ZrTaNi₂Ge₄ (zirconium tantalum nickel germanide) (P4mm) was studied in DFT (PBEsol), where its calculated energy gap equals 0.0 eV.
BeZn₃Se₂Te₂ (Pmm2) was studied in HSE06 hybrid DFT, where its calculated Eg^dir equals 2.413 eV.
Within HSE06 hybrid DFT, intermetallic YCoAlGa (Cmc2₁) is found to have a V/N of 17 A^3/atom.
Within revM06, bismuth triselenide (Bi₂Se₃) (P31c) is found to have a calculated energy gap of 2.5 eV. In the lab, Bi2Se3 (tetradymite, R-3m) shows a band gap of 0.27 eV (298 K).
Within r2SCAN meta-GGA, Sc₂Pd₃ZnSi₄ (scandium palladium zinc silicide) (P4̄m2) is found to have a C33 of 227.1 GPa, a C44 of 55.25 GPa, a ν (Hill average) of 0.327, a polycrystalline longitudinal sound velocity of 5.853 km s⁻¹, a transverse sound velocity vt of the polycrystalline aggregate of 2.970 km s⁻¹ and an elastic Debye temperature θD of 393.8 K.
Within r2SCAN meta-GGA, Zr4PSe5 (C2/m) is found to have a lattice parameter a of 16.56 Å, a unit-cell edge length b of 3.761 Å, a lattice constant c of 7.629 Å, a ρ of 5.656 g/cm^3, a mean NN distance of 2.649 Å and a lattice parameter β (conventional cell) of 102.3 deg.
Within DFT-LDA, L21 FeCo₂Ge is found to have a V/N of 11 A^3/atom.
intermetallic CuCo₅ (Cmmm) (+0.75% biaxial strain in the (100) plane) was studied in HSE06 hybrid DFT, where its net spin moment equals 1.6 Bohr magnetons per atom.
Within r2SCAN meta-GGA, HgPbZn₂S₃Se (Cm) (on the lattice of CdHgZn2S3Se) is found to have a calculated energy gap of 0.6 eV.
BaNi2HfO6 (R-3c) was studied in PBE+U, where its V/N equals 15 A^3/atom.
Within PBEsol+SOC, intermetallic V₃Re₅ (P4/mmm) is found to have a D(E) averaged from about 0.2 eV below to about 0.2 eV above EF of 0.814 states/eV per atom.
Within r2SCAN meta-GGA, Sc2ZrTaN4 (P2/m) (+1.5% uniaxial strain along [001]) is found to have a lattice parameter a of 5.471 Å, a unit-cell edge length b of 3.152 Å, a lattice constant c of 5.606 Å, a ρ of 7.618 g/cm^3, a mean NN distance of 2.234 Å and a minimum first-shell distance around N of 2.218 Å.
Pd2Pt2Ni7 (C2/m) was studied in DFT (PBEsol), where its net spin moment equals 0.6 Bohr magnetons per atom.
intermetallic CaAuBi (P6₃mc) (-1.5% biaxial strain in the (0001) plane) was studied in HSE06 hybrid DFT, where its D(E) averaged from about 0.2 eV below to about 0.2 eV above EF equals 0.051 states/eV per atom.
TiAu2 (I4/mmm) was studied in TM, where its V/N equals 17 A^3/atom. Experimentally, it has a volume of 16.74 Å³/atom (diffraction).
Within PET-OMat-S (machine-learned potential), Y2NiPdSn (Imm2) is found to have a V/N of 21 A^3/atom.
Within DFT (PBEsol), vanadium(IV) oxide(R) (+0.75% uniaxial strain along [110]) is found to have a D(E) averaged from about 0.2 eV below to about 0.2 eV above EF of 0.510 states/eV per atom, a spin polarization around the Fermi energy of 81.13 %, a highest spin magnetic moment among all atomic sites of 0.803 μ_B, a strain energy of 0.766 meV per atom and an applied uniaxial stress (σ > 0 for tension) of 3.446 GPa.
Within r2SCAN+rVV10, InAl3STe5 (Cm) (at 4.5 GPa) is found to have a calculated energy gap of 0.7 eV.
C₁₄H₂₄Si₂ (C2/m) was studied in HSE06+D3 (remark: doubtful: two programs disagree under rVV10), where its V/N equals 10 A^3/atom. When it is measured, the volume is 10.27 Å³/atom (173 K, diffraction).
LiBGeO₄ (I4̄) (+1% biaxial strain in the (110) plane) was studied in PBEsol+D3(BJ), where its calculated energy gap equals 4.6 eV.
Within AM05, LaNiNb₂O₇I (P4/mmm) is found to have a D(E) averaged from about 0.4 eV below to about 0.4 eV above EF of 0.140 states/eV per atom.
Within DD-PBE0, Be2Sn2P3Sb (C2) is found to have a calculated Eg^dir of 0.981 eV.
Within rVV10, Sb₄TeSe₃Cl₄ (P3m1) (on the lattice of Sb4TeSe3Br4) is found to have a directionally averaged hole effective mass (harmonic mean) of 0.901 mₑ.
Within DFT (PBEsol), Sc4PtNi2Sn (R-3m) is found to have a C33 of 177.3 GPa, a C44 of 30.99 GPa, a ν (Hill average) of 0.371, a polycrystalline longitudinal sound velocity of 4.657 km s⁻¹, a transverse sound velocity vt of the polycrystalline aggregate of 2.110 km s⁻¹ and an elastic Debye temperature θD of 273.1 K.